Computed values

| compound | symmetry | system | functional | result | observed |
|---|---|---|---|---|---|
| CuY₂RbSe₄ | Cmcm | - | r2SCAN+rVV10, averaged at 300 K | avg. mh* 0.73 m_e | - |
| PbNa₆O₅ | I4mm | - | r²SCAN | calculated bandgap energy 1.8 eV | - |
| antimony(III) fluoride | P2₁/m | - | r2SCAN+rVV10 | cell volume per atom 15 Å³ per atom | SbF3 (Ama2): volume = 16.76 Å³/atom (diffraction) |
| Mg₉Se₈I₂ | P3̄m1 | - | r2SCAN+rVV10 | ε(0) 12 | - |
| marcasite-type ruthenium diantimonide | - | - | r²SCAN | cell volume per atom 22 Å³ per atom | volume = 21.05 Å³/atom (diffraction) |
| Al₉Rh₂ | P2₁/c | - | r²SCAN | density 4.25 g/cm³; decomposition energy (negative if stable) -5 meV per atom; E_coh 4.45 eV atom⁻¹; D(EF) 0.20 per eV per atom | - |
| I-copper tungsten sulfide | - | - | r²SCAN | enthalpy of formation -0.5 eV atom⁻¹ | - |
| HfCu₂Tl₂Te₄ | P4₂/mcm | - | HSE | calculated bandgap energy 0.8 eV | - |
| Th₂CH₃ | P3̄m1 | - | isotropic Eliashberg theory in r2SCAN | superconducting Tc within the isotropic approximation to Eliashberg theory 15.6 K | - |
| KI₃Cl₂ | P2/c | - | HSE | calculated bandgap energy 2.0 eV | - |
| ThSiSe | I4/mmm | - | r2SCAN+rVV10 | net magnetization 0.0 μ_B/atom | - |
| GaAuLi₂ | F4̄3m | - | r²SCAN | transport spin polarization (negative if minority spins dominate) 0.0 %; minimum plasma frequency over all directions 7.87 eV; highest Drude plasma frequency along any direction 7.87 eV; product of bulk resistivity and electron mean free path 8.9 10⁻¹⁶ Ω m²; resistivity times electron mean free path along the axis where the product is smallest 8.9 10⁻¹⁶ Ω m²; product of bulk resistivity and mean free path along the least favourable axis 8.9 10⁻¹⁶ Ω m² | - |
| Ti₂O₃(OH)₂·2H₂O | Cm | - | the Bethe-Salpeter equation (on r2SCAN's bands) | BSE-calculated electron–hole binding energy of the lowest-lying spin-singlet exciton 1.099 eV; E(first bright exciton) − E(S1) 0.000 meV; offset above S1 of the lowest singlet exciton that is not optically dark 0.000 meV; total oscillator strength density of the lowest-lying bright exciton 1.77 per nm³; oscillator strength f of the lowest-energy bright exciton, maximized over light polarization 5.3 per nm³; E(S1) − E(T1) 322.5 meV | - |
| AgBa₂O₃ | Immm | - | r²SCAN | cell volume per atom 18 Å³ per atom | - |
| Zr₂CH₂ | P3̄m1 | - | r2SCAN+rVV10 | cell volume per atom 11 Å³ per atom | - |
| ordered AgTe₁.₅Se₀.₅ | P3̄m1 | - | r2SCAN+rVV10 | calculated bandgap energy 0.0 eV | - |
| KLiZnSe2 | I-4m2 | - | r2SCAN, of the electrons alone | real part of the refractive index 2.156 | - |
| AlNaS₂ | R3̄m | - | r²SCAN | density 2.65 g/cm³; E_coh 4.02 eV atom⁻¹ | - |
| BeCdSiO₄ | I4̄ | - | HSE | calculated bandgap energy 4.8 eV | - |
| AcRhIn5 | P4/mmm | - | GGA-PBEsol | smallest principal value of the phonon-limited resistivity tensor at 300 K 13.31 micro-ohm cm; electrical resistivity anisotropy ratio (max/min) 1.47; resistivity due to phonon scattering at 77 K, calculated with Ziman's formula 3.10 micro-ohm cm; phonon-limited TCR at 300 K 0.34 % per K; Drude transport lifetime τtr at T = 300 K 14.2 fs; Drude plasma frequency ωp from PBEsol 4.81 eV | - |
| CrScS₃ | R3c | - | r2SCAN+rVV10 | net magnetization 0.6 μ_B/atom | - |
| Rh₃CaB₂ | P6/mmm | - | r²SCAN | density 7.88 g/cm³; decomposition energy (negative if stable) -9 meV per atom; E_coh 5.80 eV atom⁻¹; D(EF) 0.18 per eV per atom | - |
| PbLi₂SiO₄ | I4̄2m | - | r²SCAN | density 5.67 g/cm³; decomposition energy (negative if stable) 40 meV per atom; E_coh 5.07 eV atom⁻¹ | - |
| pseudowollastonite-type BaGeO3 | C2/c | - | r²SCAN | high-frequency dielectric constant ε∞ 2.91; frequency of the lowest Γ-point optical mode 64 cm^-1; highest Γ-point phonon frequency including LO–TO splitting 869 cm^-1 | - |
| Mg2PdAl | P63/mmc | wavelength: 532, thickness: 10 | PBEsol, for the best-conducting or the mean polarisation | first plasmon energy Ep (best-conducting or mean polarisation) 13.85 eV | - |
| La₅Ge₃ | P6₃/mcm | - | r2SCAN+rVV10 | net magnetization 0.2 μ_B/atom | - |
| thallium bismuth telluride | R3̄m | - | r²SCAN | high-frequency dielectric constant ε∞ 23.30 | - |
| As2Te2S | R-3m | - | vdW-DF-cx | density 5.84 g/cm³ | - |
| NaAsF6 | C2 | - | r²SCAN | net magnetization 0.0 μ_B/atom | - |
| titanium(IV) oxysulfate | Cmcm | element: O | r2SCAN, with a core hole | mean O 1s BE (with core hole) 529.60 eV; range of O 1s core-level binding energies across sites 1.94 eV | - |
| NbInTe₂ | P6̄m2 | - | vdW-DF3-opt2 | cell volume per atom 29 Å³ per atom | - |
| ordered Hg₀.₅Cd₀.₅S | Ibam | - | HSE | calculated direct band gap 3.13 eV | - |